alpha-Sn in Fd-3m was studied in SCAN, where its average volume per atom equals 34.9 A^3/atom. Measurements on Sn (Fd-3m) find a volume of 34.19 Å³/atom (diffraction). NbSiC2 in P6_3mc was studied in PET-OMAD-S (machine-learned potential), where its average volume per atom equals 12.2 A^3/atom. Within SevenNet-0 (machine-learned potential), Gd2TiN3 in Immm (+1% biaxial strain in the (100) plane) is found to have an average volume per atom of 13.5 A^3/atom. Within PET-OMat-S (machine-learned potential), MgSnTa2O8 in Amm2 (+0.5% biaxial strain in the (010) plane) is found to have an average volume per atom of 14.2 A^3/atom.